Within rev-vdW-DF2, Pb4C3Ge (R3m) (remark: doubtful) is found to have a lattice constant c of 40.38 Å.

LaInGa (P-6m2) (+1.5% biaxial strain in the (10-10) plane) was studied in DFT (PBEsol), where its lattice constant c equals 4.443 Å, its crystallographic density D$_{x}$ equals 6.816 g/cc, its avg. NN distance r$_{NN}$ equals 2.864 Å, its minimum first-shell distance around In equals 2.600 Å, its distance from indium to the furthest atom in its first coordination sphere equals 2.619 Å and its lattice strain perpendicular to the (10$\bar{1}$0) planes equals -0.806 %.

Ti2CN (P4/mmm) (+0.5% biaxial strain in the (100) plane) was studied in DFT (PBE), where its lattice constant c equals 4.310 Å, its crystallographic density D$_{x}$ equals 5.088 g/cc, its avg. NN distance r$_{NN}$ equals 2.147 Å, its minimum first-shell distance around Ti equals 2.147 Å, its distance from titanium to the furthest atom in its first coordination sphere equals 2.155 Å and its lattice strain perpendicular to the (100) planes equals -0.269 %.

ScInGaAlS6 (R3) (-1% biaxial strain in the (11-20) plane) was studied in DFT (PBE), where its lattice constant c equals 16.94 Å, its crystallographic density D$_{x}$ equals 3.751 g/cc, its avg. NN distance r$_{NN}$ equals 2.457 Å, its minimum first-shell distance around Ga equals 2.435 Å, its distance from gallium to the furthest atom in its first coordination sphere equals 2.578 Å and its lattice strain perpendicular to the (11$\bar{2}$0) planes equals 0.960 %.

lonsdaleite elemental silicon (-0.5% biaxial strain parallel to (10$\bar{1}$0)) was studied in DFT (PBE), where its lattice constant c equals 6.331 Å, its crystallographic density D$_{x}$ equals 2.302 g/cc, its avg. NN distance r$_{NN}$ equals 2.356 Å, its minimum first-shell distance around Si equals 2.356 Å, its distance from silicon to the furthest atom in its first coordination sphere equals 2.371 Å and its lattice strain perpendicular to the (10$\bar{1}$0) planes equals 0.230 %. In experiments on unstrained Si (phase not stated), the density is 2.33 g/cm³ (p+ diffused layer). In experiments on unstrained Si (δ, hP4, P63/mmc), a = 3.8, c = 6.28 Å (metastable, decompressed from β-Si).

rhombohedral cadmium zinc tin oxide CdZnSn$_{2}$O$_{6}$ (R3) (+1% biaxial strain parallel to (10$\bar{1}$0)) was studied in DFT (PBEsol), where its lattice constant c equals 14.56 Å, its crystallographic density D$_{x}$ equals 6.880 g/cc, its avg. NN distance r$_{NN}$ equals 2.068 Å, its minimum first-shell distance around Sn equals 2.042 Å, its distance from tin to the furthest atom in its first coordination sphere equals 2.151 Å and its lattice strain perpendicular to the (10$\bar{1}$0) planes equals -0.875 %.

Cd3S2Se (P-3m1) (+1% biaxial strain in the (10-10) plane) was studied in DFT (PBEsol), where its lattice constant c equals 9.609 Å, its crystallographic density D$_{x}$ equals 6.384 g/cc, its avg. NN distance r$_{NN}$ equals 2.722 Å, its minimum first-shell distance around Se equals 2.793 Å, its distance from selenium to the furthest atom in its first coordination sphere equals 2.809 Å and its lattice strain perpendicular to the (10$\bar{1}$0) planes equals -0.985 %.

Within r2SCAN meta-GGA, rhombohedral indium tungsten oxide In$_{6}$WO$_{12}$ (R$\bar{3}$) (uniaxial strain ε = +2% along [11$\bar{2}$0]) is found to have a lattice constant c of 8.929 Å, a crystallographic density D$_{x}$ of 7.457 g/cc, an avg. NN distance r$_{NN}$ of 2.030 Å, a minimum first-shell distance around In of 2.076 Å, a distance from indium to the furthest atom in its first coordination sphere of 2.334 Å and a mean ε$_{trans}$ of -0.663 %. When unstrained In6WO12 (R-3) is measured, a = 9.472, c = 8.939 Å (diffraction).

Within DFT (PBEsol), rhombohedral AlBiTiScO$_{6}$ (R3) (-0.8% biaxial strain parallel to (0001)) (remark: doubtful: the cells may differ in a second way, such as a distortion that only some of them made, so their differences needn't come from the stated change) is found to have a lattice constant c of 13.86 Å, a crystallographic density D$_{x}$ of 6.162 g/cc, an avg. NN distance r$_{NN}$ of 1.989 Å, a minimum first-shell distance around Bi of 2.298 Å, a distance from bismuth to the furthest atom in its first coordination sphere of 2.298 Å and a lattice strain perpendicular to the (0001) planes of 2.587 %.

monoclinic lead lanthanum tantalum oxide Pb$_{2}$LaTaO$_{6}$ (C2/m) was studied in DFT (PBEsol) (remark: doubtful), where its lattice constant c equals 6.188 Å.

tetragonal indium aluminum antimonide InAlSb$_{2}$ (P$\bar{4}$m2) (uniaxial strain ε = +0.5% along [100]) was studied in DFT (PBEsol), where its lattice constant c equals 6.316 Å, its crystallographic density D$_{x}$ equals 5.014 g/cc, its avg. NN distance r$_{NN}$ equals 2.718 Å, its minimum first-shell distance around Al equals 2.687 Å, its distance from aluminum to the furthest atom in its first coordination sphere equals 2.691 Å and its mean ε$_{trans}$ equals -0.139 %.

orthorhombic Ta$_{2}$O$_{5}$ (tantalum(V) oxide) (Pmmn) (uniaxial strain ε = +1.5% along [010]) was studied in DFT (PBE) (remark: doubtful: the cell may not be fully relaxed), where its lattice constant c equals 3.891 Å, its avg. NN distance r$_{NN}$ equals 1.950 Å, its minimum first-shell distance around Ta equals 1.925 Å and its mean ε$_{trans}$ equals -0.535 %.

Within DFT (PBE), trigonal GaAl$_{2}$P$_{2}$As (P3m1) (+3% biaxial strain parallel to (10$\bar{1}$0)) is found to have a lattice constant c of 9.958 Å, a crystallographic density D$_{x}$ of 3.181 g/cc, an avg. NN distance r$_{NN}$ of 2.424 Å, a minimum first-shell distance around Ga of 2.442 Å, a distance from gallium to the furthest atom in its first coordination sphere of 2.484 Å and a lattice strain perpendicular to the (10$\bar{1}$0) planes of -1.706 %.

SrZrNi2Sb2 (R3m) was studied in DFT (PBE) (remark: doubtful), where its lattice constant c equals 24.26 Å.

tetragonal lithium manganese cobalt arsenide Li$_{2}$MnCoAs$_{2}$ (P$\bar{4}$m2) (uniaxial strain ε = +0.8% along [100]) was studied in DFT (PBE) (remark: doubtful), where its lattice constant c equals 6.212 Å, its crystallographic density D$_{x}$ equals 5.083 g/cc, its avg. NN distance r$_{NN}$ equals 2.490 Å, its minimum first-shell distance around Li equals 2.684 Å, its distance from lithium to the furthest atom in its first coordination sphere equals 2.835 Å and its mean ε$_{trans}$ equals -0.173 %.

trigonal TlGaS$_{2}$ (thallium gallium sulfide) (P3m1) was studied in r²SCAN+D3(BJ) (remark: doubtful), where its lattice constant c equals 15.85 Å.